| crystal | symmetry | case | method | remark | result | experiment |
|---|---|---|---|---|---|---|
| Pb5CdSe3Te3 | P3m1 | (11-20)-plane biaxial strain: -3% | hybrid DFT (HSE06) | - | unit-cell parameter a 4.372 Å; c 21.01 Å; crystal density 8.189 g/cm^3; mean nearest-neighbour (NN) spacing 2.964 Å; minimum first-shell coordination distance d_min of Pb 2.929 Å; d_max from Pb to its first coordination shell 3.263 Å | - |
| MnOs6Ga6 | Immm | with the lattice vectors of MnFe6Ga6 | DFT (PBEsol) | - | average DOS within approximately ±0.4 eV of the Fermi level 0.792 states/eV per atom; spin polarisation in the vicinity of the Fermi level -6.86 %; largest local spin magnetic moment μ_spin 3.604 Bohr magnetons | - |
| AuCu | Pm-3m | (001)-plane biaxial strain: +1.2% | DFT (PBEsol) | - | average DOS within approximately ±0.2 eV of the Fermi level 0.301 states/eV per atom; mean magnitude of the group velocity on the Fermi surface 10.80 10⁵ m/s; mean in-plane normal stress in the tension-positive convention -0.340 GPa | - |
| LiAlO2 | R3m | - | vdW-DF2 | - | E_f -2.9 eV atom⁻¹ | LiAlO2 (phase not stated): formation enthalpy -1190 kJ/mol (298 K) |
| MoSiO2 | P3m1 | under an applied pressure of 2 GPa | r2SCAN+rVV10 | - | unit-cell parameter a 2.729 Å; c 6.976 Å; crystal density 5.759 g/cm^3; mean nearest-neighbour (NN) spacing 1.886 Å; minimum first-shell coordination distance d_min of Si 1.719 Å; d_max from Si to its first coordination shell 1.719 Å | - |
| Ta2WS4Se2 | P3m1 | - | r2SCAN+D3(BJ) | - | E_f -1.1 eV atom⁻¹ | - |
| Zn3Sb2 | P-3m1 | - | DFT (r2SCAN) | - | average DOS within approximately ±0.2 eV of the Fermi level 0.275 states/eV per atom; relative energy E_rel (reference: C2/m structure) 85.68 meV atom⁻¹ | - |
| Y3Tl | Pm-3m | (111)-plane biaxial strain: -1.5% | DFT (PBEsol) | without LO-TO splitting | ω_max(Γ) 182 cm-1 | - |
| SiO2 | P6322 | - | DFT (PBEsol) | - | atomic volume 16 Å3/atom | SiO2 (P3221): volume 13.03 Å³/atom (diffraction) |
| TiIrRhAl | I-4m2 | - | DFT-LDA | - | average DOS within approximately ±0.2 eV of the Fermi level 0.293 states/eV per atom; mean magnitude of the group velocity on the Fermi surface 5.809 10⁵ m/s | - |
| BaMgGa4 | P6/mmm | - | SCAN+rVV10 | - | E_f -0.4 eV atom⁻¹ | - |
| ZrTe3Se | Ama2 | - | hybrid DFT (HSE06) | - | atomic volume 30 Å3/atom | - |
| Au4Ag4Sn | I4/mmm | - | DFT (r2SCAN) | - | E_f -0.1 eV atom⁻¹ | - |
| TaPCl | Cm | - | DFT (r2SCAN) | - | average DOS within approximately ±0.2 eV of the Fermi level 0.269 states/eV per atom | - |
| NbAuGa | P63/mmc | - | DFT (r2SCAN) | - | crystal density 11.93 g/cm^3; mean nearest-neighbour (NN) spacing 2.683 Å; unit-cell parameter a 4.417 Å; c 5.925 Å; average distance from the Ga site to its 3 nearest neighbors 2.550 Å | - |
| IrCo2Cu2Al | Imm2 | - | DFT (PBEsol) | - | average DOS within approximately ±0.2 eV of the Fermi level 1.039 states/eV per atom; spin polarisation in the vicinity of the Fermi level -45.61 %; largest local spin magnetic moment μ_spin 1.229 Bohr magnetons | - |
| Cd3Mg2Se4Te | R3m | - | PET-OMAD-S+D3(BJ) (machine-learned potential) | - | B0 50 GPa | - |
| Y4PdO7 | C2/m | - | hybrid DFT (HSE06) | - | theoretical Eg 2.5 eV | - |
| Sc3RhCo2 | I4/mmm | under an applied pressure of 1.5 GPa | DFT (PBEsol) | - | average DOS within approximately ±0.4 eV of the Fermi level 0.479 states/eV per atom; spin polarisation in the vicinity of the Fermi level 4.51 %; largest local spin magnetic moment μ_spin 0.298 Bohr magnetons | - |
| SnNi2SeS2 | C2/m | - | hybrid DFT (HSE06) | - | average DOS within approximately ±0.4 eV of the Fermi level 0.196 states/eV per atom | - |
| Sr2Si3O8 | C2/m | - | DFT (r2SCAN) | - | theoretical lowest direct bandgap 4.775 eV | - |
| CsKTl2Pb2 | P4mm | - | LDA (VWN) | - | theoretical Eg 0.0 eV | - |
| MgSnN2 | Cm | - | DFT (r2SCAN) | - | crystal density 5.078 g/cm^3; mean nearest-neighbour (NN) spacing 2.053 Å; unit-cell parameter a 11.28 Å; unit-cell edge length b 3.402 Å; c 5.921 Å; β (conventional cell) 100.1 degrees | - |
| Co6BGe2 | P-62m | - | MVS | - | net spin moment 0.8 μ_B/atom | - |